Computed values

formula, space group, case, theory, remark, result, experiment
Ni4Nb4SiGe3, "I4mm, tetragonal", "ε_[110] = +1.5%, uniaxial", SevenNet-0 (machine-learned potential), -, strain-induced change in total energy 0.598 meV per atom; uniaxial stress (tension positive) 0.905 GPa, -
Ag3Na3Sb2, "R-3m, rhombohedral", -, HSE06, doubtful: it includes the strain energy of another functional's geometry, enthalpy of formation -0.32 eV/atom, -
Sn3Ge2Si, "P3m1, trigonal", -, PBEsol, -, enthalpy of formation 0.07 eV/atom, -
V2CaO6, "C2/m, monoclinic", -, PBEsol, -, frequency of the lowest Γ-point optical mode (negative values denote imaginary frequencies) 103.0 cm^-1, -
Be2Cs2PAs, "P-6m2, hexagonal", -, PBEsol, -, K0 42 GPa, -
AuRhWV, "Pmmm, orthorhombic", -, r²SCAN, -, "D(E) averaged from about 0.2 eV below to about 0.2 eV above EF 0.751 states/eV per atom; average vF 3.828 10⁵ m/s; shear modulus (VRH average) 125.2 GPa; Young's modulus (Voigt–Reuss–Hill average) 323.4 GPa; Poisson's ratio from the Hill-averaged bulk and shear moduli 0.292; speed of sound (longitudinal, polycrystalline) 5.316 km/s", -
wurtzite-derived ZnSiN2, -, applied [001]–[100] shear of +1.8%, r²SCAN, -, computed Eg (direct) 4.142 eV, -
RbRaF6, Pm-3, "+2% uniaxial strain along [001], other dimensions held", HSE06, doubtful: this method may have relaxed the cell to another structure than the given one, D(E) averaged from about 0.2 eV below to about 0.2 eV above EF 0.557 states/eV per atom; strain-induced change in total energy -37.89 meV per atom; uniaxial stress (tension positive) -5.832 GPa, -
Ag2CuMg3, "P4/mmm, tetragonal", cell parameters taken from Mg3AuAg2, r²SCAN+SOC, -, D(E) averaged from about 0.2 eV below to about 0.2 eV above EF 0.287 states/eV per atom, -
Al2In3Sc3N8, "P2/m, monoclinic", "ε_[010] = -1%, uniaxial", PET-OMAD-S (machine-learned potential), -, strain-induced change in total energy 1.151 meV per atom; uniaxial stress (tension positive) -3.297 GPa, -
Ni2Zr2Y, "I4/mmm, tetragonal", -, PBEsol, without LO-TO splitting, highest optical phonon frequency at Γ 259 cm^-1, -
In2SbGaAlAs5, "Cm, monoclinic", "ε_[001] = +1.5%, uniaxial", SevenNet-0 (machine-learned potential), -, frequency of the lowest Γ-point optical mode (negative values denote imaginary frequencies) 32.11 cm^-1, -
stannite Cu2ZnSiTe4, I-42m, -, optB88-vdW, without LO-TO splitting, highest optical phonon frequency at Γ 321 cm^-1, -
CdK2Cs2P2, "R-3m, rhombohedral", -, SCAN, -, enthalpy of formation -0.45 eV/atom, -
LiNaGeF6, "P312, trigonal", -, r²SCAN+D3(BJ), -, volume 11.8 Å^3/atom, -
ZnCsP, "P6_3/mmc, hexagonal", -, MACE-MPA-0 (machine-learned potential), -, enthalpy of formation -0.42 eV/atom, -
CsCl-type GaRu, -, -, PBEsol, -, D(E) averaged from about 0.4 eV below to about 0.4 eV above EF 0.838 states/eV per atom; shear modulus (VRH average) 103.7 GPa; Young's modulus (Voigt–Reuss–Hill average) 270.2 GPa; single-crystal elastic constant C11 331.7 GPa; single-crystal elastic constant C12 176.4 GPa; single-crystal elastic constant C44 125.9 GPa, -
Co3GeAl2, "P4/mmm, tetragonal", -, HSE06, -, polycrystalline transverse sound velocity 3.499 km/s; Debye temperature from elastic constants 511.6 K, -
CsPbBiF6, P312, -, LDA, -, enthalpy of formation -2.47 eV/atom, -
TiO2, "Pmmn, orthorhombic", -, PBEsol, -, volume 11.5 Å^3/atom, TiO2 (P42/mnm): volume = 10.41 Å³/atom (diffraction)
Ti3TaC4, "Pm-3m, cubic", -, r²SCAN, -, electron-phonon interaction constant lambda 0.382; electronic mean free path at room temperature 9.576 nm, -
ZnMgAg2As2, "P-4m2, tetragonal", -, HSE12s, -, computed band gap 0.00 eV, -
W2RuNi, I4/mmm, on the lattice of W2RuPt, PBEsol, -, "D(E) averaged from about 0.2 eV below to about 0.2 eV above EF 0.531 states/eV per atom; average vF 5.774 10⁵ m/s; maximum atom-resolved spin moment 0.000 μB; free-carrier plasma energy averaged over all directions 5.908 eV; intraband plasma energy for polarisation parallel to the basal plane 6.162 eV; bare c-axis plasma frequency ωp,c 5.363 eV", -
MoNb, "Pm-3m, cubic", -, r²SCAN-L, -, D(E) averaged from about 0.2 eV below to about 0.2 eV above EF 0.610 states/eV per atom; average vF 8.012 10⁵ m/s, -
CoPt3, Pm-3m, "+3% biaxial strain in the (001) plane, other dimensions held", MEAM (force field), -, "strain-induced change in total energy 39.05 meV per atom; average in-plane normal stress (+ tensile, − compressive) 13.39 GPa", -
WC-type NbN, -, applied [11-20]–[1-100] shear of +4.5%, PBEsol+DMFT, -, maximum PM-phase persistent d-shell moment 0.067 μB; highest instantaneous on-site magnetic moment of the d electrons 1.566 μB; m*/m_band 1.069, -
ordered Mg0.5Zn0.5O, "I4_1/amd, tetragonal", -, HSE06, -, computed band gap 3.76 eV, "Mg0.5Zn0.5O (alloy): band gap = 4.5 eV (film, metastable solid solution)"
HgSnSrO2Br2, "Cm, monoclinic", cell parameters taken from SrSnHgO2Cl2, PBEsol, -, computed band gap 2.11 eV, -
Sc6Al2NO, Fm-3m, -, PBEsol, -, intrinsic resistivity at 300 K 24.2 micro-ohm cm, -
GaAg3Ba, "I4mm, tetragonal", -, r²SCAN, -, volume 24.1 Å^3/atom, -
FeTi2H2, "I4/mmm, tetragonal", -, HSE06, without LO-TO splitting, highest optical phonon frequency at Γ 1323 cm^-1, -
Rh4Pt3Ir, "R-3m, rhombohedral", pressurized to 1.5 GPa, PET-OMat-S (machine-learned potential), without LO-TO splitting, highest optical phonon frequency at Γ 224 cm^-1, -